Simulation summary

Task: estimate the PBEsol result for the (001) surface plane of rock-salt lithium chloride in Fm-3m, No. 225 (7.7 Å thick layer).
Answer: mean distance to the nearest neighbour 2.490 Å and distance between the film's outermost nuclei 5.181 Å

Task: estimate the r2SCAN result for a neutral H interstitial in In₃GaP₄ in P-43m, No. 215 (periodic cell with 32 atoms).
Answer: calculated widest gap near the Fermi level 1.112 eV and calculated gap between filled and empty levels 0.000 eV
Experiment gives In0.75Ga0.25P (P63mc) a band gap of 1.6 eV (nanostructure, 10 K, photoluminescence assigned to band-to-band emission).

Q: What does RPBE give for a thin (100)-oriented layer of W₂MoSi₆ (thickness ≈ 12 Å, indexed as {112} in the underlying tetragonal cell, Ge substituted for the outermost Si)?
A: The density of states within about 0.2 eV of the Fermi level is 0.353 states/eV per atom.

Q: What does PBEsol give for CdZn₃S₂O₂ in Amm2, No. 38?
A: The mean distance from S to its 4 nearest neighbours is 2.362 Å.

Q: What does PBEsol give for B replacing Si (site 1 of 2) in GeSi₃O₈ in P2/m, No. 10 (on 1 of 12 sublattice sites)?
A: The lattice constant a is 4.262 Å, the lattice constant b is 2.727 Å, the lattice constant c is 8.564 Å, the mean distance from the doped site to its 6 nearest neighbours is 1.932 Å and the change in volume per atom is 0.609 %.

Q: What does PET-OMat-S (machine-learned potential) give for AuAl in P2₁/m, No. 11?
A: The energy of formation is -0.42 eV per atom.
Experimentally, AuAl (phase not stated) has a formation enthalpy of -18.5 kcal/mol (298 K).

Q: What does optB86b-vdW give for B2 iron monoaluminide?
A: The calculated band gap is 0.00 eV.
Experimentally, FeAl (Pm-3m) has a band gap of 0 eV (metallic, no gap).

Task: estimate the HSE06 result for Si substituting for N in BN in F-43m (1 in 27) (remark: doubtful).
Answer: net spin moment of the cell 1 μB